Computed values

rock salt CaO [Fm-3m, no. 225] was studied in RPBE (remark: without LO-TO splitting), where its highest zone-center phonon frequency equals 235 cm⁻¹. Experimentally, CaO (Fm-3m) has a highest zone-centre phonon of 311 cm⁻¹. Within revPBE+D3, BN [F-43m, no. 216] (remark: without LO-TO splitting) is found to have a highest zone-center phonon frequency of 1055 cm⁻¹. As measured, BN (F-43m) has a highest zone-centre phonon of 1056 cm⁻¹ (zinc blende (cubic), Raman scattering). Within r2SCANh, KEuGeS4 [P2_1, no. 4] (remark: without LO-TO splitting) is found to have a highest zone-center phonon frequency of 417 cm⁻¹. zinc blende CuCl [F-43m, no. 216] was studied in revTPSS (remark: without LO-TO splitting), where its highest zone-center phonon frequency equals 145 cm⁻¹. When it is measured, the highest zone-centre phonon is 166 cm⁻¹ (4.2 K, inelastic neutron scattering). rock-salt PbSe [Fm-3m] was studied in B3LYP (remark: negative for an imaginary frequency, so the structure is unstable in this method; without LO-TO splitting), where its highest zone-center phonon frequency equals -44 cm⁻¹. Measurements on it find a zone-centre TO phonon of 44 cm⁻¹ (NaCl type, 77 K). orthorhombic GdFeO3 was studied in PBE+U (remark: without LO-TO splitting), where its highest zone-center phonon frequency equals 596 cm⁻¹. In experiments on it, the highest zone-centre phonon is 640.5 cm⁻¹ (powder, 80 K, Raman). Within MS2, Nb2AlC MAX phase [P63/mmc] (remark: without LO-TO splitting) is found to have a highest zone-center phonon frequency of 651 cm⁻¹. α-CsCl [Pm-3m] was studied in B3LYP (remark: without LO-TO splitting), where its highest zone-center phonon frequency equals 70 cm⁻¹. Experiment gives CsCl (Pm-3m) a highest zone-centre phonon of 101 cm⁻¹ (film, far-infrared transmission). Within revTPSS, MgO [Fm-3m, no. 225] (remark: without LO-TO splitting) is found to have a highest zone-center phonon frequency of 392 cm⁻¹. When it is measured, the highest zone-centre phonon is 396 cm⁻¹ (rocksalt, single crystal, 300 K, infrared spectroscopic ellipsometry). Within PET-OMat, harmonic, on a structure that the potential relaxed and DFT didn't, frankdicksonite (BaF2) (remark: without LO-TO splitting) is found to have a highest zone-center phonon frequency of 236 cm⁻¹. Experimentally, BaF2 (Fm-3m) has a highest zone-centre phonon of 240.9 cm⁻¹ (fluorite, single crystal, 300 K, Raman spectroscopy). ZrSnS3 [Pnma] was studied in vdW-DF2 (remark: without LO-TO splitting), where its highest zone-center phonon frequency equals 308 cm⁻¹. When it is measured, the highest zone-centre phonon is 331.5 cm⁻¹ (single crystal, 5 K, Raman). scheelite-type BaWO4 [I4_1/a, no. 88] was studied in r2SCAN+rVV10 (remark: without LO-TO splitting), where its highest zone-center phonon frequency equals 940 cm⁻¹. In experiments on BaWO4 (I41/a), the highest zone-centre phonon is 925 cm⁻¹ (spontaneous Raman). CsCl-type TlBr [Pm-3m] was studied in vdW-DF-cx (remark: without LO-TO splitting), where its highest zone-center phonon frequency equals 46 cm⁻¹. In the lab, TlBr (Pm-3m) shows a zone-centre TO phonon of 43 cm⁻¹ (table mostly at 300 K). KPb2Cl5 [P21/c] was studied in AM05 (remark: it relaxed far from the starting structure; without LO-TO splitting), where its highest zone-center phonon frequency equals 208 cm⁻¹. Within rVV10, cubic TlI (remark: without LO-TO splitting) is found to have a highest zone-center phonon frequency of 36 cm⁻¹. In the lab, it shows a zone-centre TO phonon of 52 cm⁻¹ (CsCl type). Ca12Al14O33 [I-4] was studied in revPBE (remark: without LO-TO splitting), where its highest zone-center phonon frequency equals 875 cm⁻¹. ilmenite-type MgTiO3 was studied in DFT (PBEsol) (remark: without LO-TO splitting), where its highest zone-center phonon frequency equals 702 cm⁻¹. Measurements on it find a highest zone-centre phonon of 714 cm⁻¹ (powder, 293 K, Raman spectroscopy). Within PBE0, rock-salt NbC [Fm-3m] (remark: without LO-TO splitting) is found to have a highest zone-center phonon frequency of 549 cm⁻¹. Measurements on NbC (Fm-3m) find a zone-centre TO phonon of 17 THz (zone-centre optical mode, TO and LO not distinguished). Within rev-vdW-DF2, YBCO (Ba2YCu3O7) (remark: without LO-TO splitting) is found to have a highest zone-center phonon frequency of 574 cm⁻¹. 1T-ZrS2 was studied in optB88-vdW (remark: without LO-TO splitting), where its highest zone-center phonon frequency equals 316 cm⁻¹. Experimentally, it has a highest zone-centre phonon of 334 cm⁻¹ (1T trigonal, 300 K, micro-Raman spectroscopy). Within revPBE, K2SO4 [Pnma, no. 62] (remark: without LO-TO splitting) is found to have a highest zone-center phonon frequency of 1101 cm⁻¹. Measurements on it find a highest zone-centre phonon of 1146 cm⁻¹ (powder, Raman). zinc-blende ZnSe [F-43m] was studied in vdW-DF-cx (remark: without LO-TO splitting), where its highest zone-center phonon frequency equals 206 cm⁻¹. In experiments on it, the highest zone-centre phonon is 205 cm⁻¹ (zinc blende, powder, 300 K, Raman scattering). SrBi2Nb2O9 [Cmc2_1, no. 36] was studied in BLYP (remark: without LO-TO splitting), where its highest zone-center phonon frequency equals 819 cm⁻¹. B1 AgBr was studied in rVV10 (remark: without LO-TO splitting), where its highest zone-center phonon frequency equals 84 cm⁻¹. When it is measured, the highest zone-centre phonon is 85 cm⁻¹ (25 K, far-infrared reflection). tetragonal ErPO4 was studied in PBE0 (remark: without LO-TO splitting), where its highest zone-center phonon frequency equals 1080 cm⁻¹. Measurements on it find a highest zone-centre phonon of 1058 cm⁻¹ (295 K, micro-Raman). zinc-blende GaAs [F-43m] was studied in vdW-DF-cx (remark: without LO-TO splitting), where its highest zone-center phonon frequency equals 261 cm⁻¹. Measurements on it find a highest zone-centre phonon of 269 cm⁻¹ (far-infrared ellipsometry). Within PBE0, wolframite NiWO4 (remark: without LO-TO splitting) is found to have a highest zone-center phonon frequency of 917 cm⁻¹. Measurements on it find a highest zone-centre phonon of 891 cm⁻¹ (wolframite, monoclinic, powder, Raman). Within optB88-vdW, BiTeI [P3m1, no. 156] (remark: without LO-TO splitting) is found to have a highest zone-center phonon frequency of 146 cm⁻¹. Experiment gives it a highest zone-centre phonon of 150 cm⁻¹ (trigonal layered ambient-pressure phase, single crystal, polarised Raman spectroscopy). Within vdW-DF3-opt2, KTaO3 [Pm-3m, no. 221] (remark: without LO-TO splitting) is found to have a highest zone-center phonon frequency of 530 cm⁻¹. In experiments on it, the highest zone-centre phonon is 838 cm⁻¹ (cubic perovskite, 232 K, infrared reflectance). Within DFT (PBEsol), stannite-type Cu2ZnSnSe4 (remark: without LO-TO splitting) is found to have a highest zone-center phonon frequency of 223 cm⁻¹. Experiment gives Cu2ZnSnSe4 (I-4) a highest zone-centre phonon of 236 cm⁻¹ (powder, Raman). Within revPBE+D3, wurtzite CdS (remark: without LO-TO splitting) is found to have a highest zone-center phonon frequency of 299 cm⁻¹. As measured, CdS (F-43m) has a highest zone-centre phonon of 246 cm⁻¹ (film, 4.1 nm, 100 K, in situ resonant Raman). monoclinic Ga2S3 [Cc] was studied in PET-OMAD, harmonic, on a structure that the potential relaxed and DFT didn't (remark: without LO-TO splitting), where its highest zone-center phonon frequency equals 393 cm⁻¹. In the lab, Ga2S3 (Cc) shows a highest zone-centre phonon of 411 cm⁻¹ (powder, infrared spectroscopy).